Computed values

Within DFT (LDA), zirconium titanate (I-4m2, no. 119) (-2.4% strain applied along the [110] axis) is found to have a computed E_gap of 2.24 eV. When unstrained ZrTiO4 (alloy, Pbcn) is measured, the band gap is 3.65 eV (diffuse reflectance at room temperature).

SrMnOTe (Cmcm) was studied in DFT-PBE, where its computed E_gap equals 0.00 eV.

KFeTe2 (C2/c, no. 15) (+3% (010) biaxial strain) was studied in DFT-HSE06, where its computed E_gap equals 1.38 eV.

TiMoSe2Te2 (P3m1, no. 156) was studied in DFT (LDA), where its computed E_gap equals 0.00 eV.